Simulation summary

[DFT (PBEsol)] ZrMo2 (space group #141), Sc_{Zr} defect, biaxial ε∥ = -0.8% on (001), 25% Sc: lattice parameter a = 5.282 Å
[DFT-LDA] ordered Cd0.5Hg0.5Te (space group #156), In_{Hg} defect, 1/9 substitution: lattice parameter a = 4.581 Å, lattice parameter c = 7.412 Å, average of the 4 shortest interatomic distances from the doping site = 2.824 Å, ΔV_atom/V_atom = 0.745 %
[DFT (PBEsol)] Fe (space group #225) (remark: doubtful): lattice parameter a = 3.403 Å, crystallographic density Dx = 9.416 g cm⁻³, average nearest-neighbour interatomic distance = 2.406 Å, mean bond length at the Fe site for 12-fold coordination = 2.406 Å [measured: Fe (Fm-3m): a = 3.577 Å (nanostructure); Fe (cubic): density = 7.86 g/cm³ (293 K)]
[DFT (PBE)] ordered Mg0.6Zn0.4O (space group #12): lattice parameter a = 10.04 Å, lattice parameter b = 3.035 Å, lattice parameter c = 7.421 Å, crystallographic density Dx = 4.792 g cm⁻³, average nearest-neighbour interatomic distance = 2.127 Å, β (conventional cell) = 119.6 degrees
[DFT-LDA] HfTiGe2 (space group Amm2): lattice parameter a = 7.421 Å, lattice parameter b = 3.759 Å, lattice parameter c = 4.719 Å, crystallographic density Dx = 9.377 g cm⁻³, average nearest-neighbour interatomic distance = 2.614 Å, closest atom–atom distance = 2.581 Å
[DFT (PBEsol)] MgZn3S3Se (space group #160): lattice parameter a = 3.887 Å, lattice parameter c = 38.18 Å
[DFT (PBEsol)] moissanite-6H (SiC), N_{C} defect (site 2 of 3), doped with 4.17% nitrogen: lattice parameter a = 3.082 Å, lattice parameter c = 15.10 Å, average of the 4 shortest interatomic distances from the doping site = 1.918 Å, ΔV_atom/V_atom = -0.453 %
[DFT (PBEsol)] KCu4S3 (space group #123): lattice parameter a = 3.819 Å, lattice parameter c = 9.187 Å [measured: a = 3.899 Å]